## La2W3O12 (C2/c)
r2SCAN results
dω_max/dP: 1.3 cm-1/GPa
mode gamma of the highest-energy phonon: 0.08
lowest mode Grüneisen constant from 50 cm-1 upwards: -0.5
bulk modulus: 63 GPa
experiment: bulk modulus = 63.4 GPa (powder, diamond-anvil-cell XRD to 6 GPa)

## CdIn2SiAs4 (I-42m)
r2SCAN+rVV10 results
dω_max/dP: 7.9 cm-1/GPa
mode gamma of the highest-energy phonon: 1.36
lowest mode Grüneisen constant from 50 cm-1 upwards: -0.3
bulk modulus: 65 GPa

## VWO₄ (Cmmm, orthorhombic)
r2SCAN+U results
dω_max/dP: 4.2 cm-1/GPa
mode gamma of the highest-energy phonon: 1.23
lowest mode Grüneisen constant from 50 cm-1 upwards: -3.9
bulk modulus: 238 GPa

## Sc₃NiSi₃ (C2/m, monoclinic)
r2SCAN results
dω_max/dP: 5.8 cm-1/GPa
mode gamma of the highest-energy phonon: 1.75
lowest mode Grüneisen constant from 50 cm-1 upwards: 0.8
bulk modulus: 118 GPa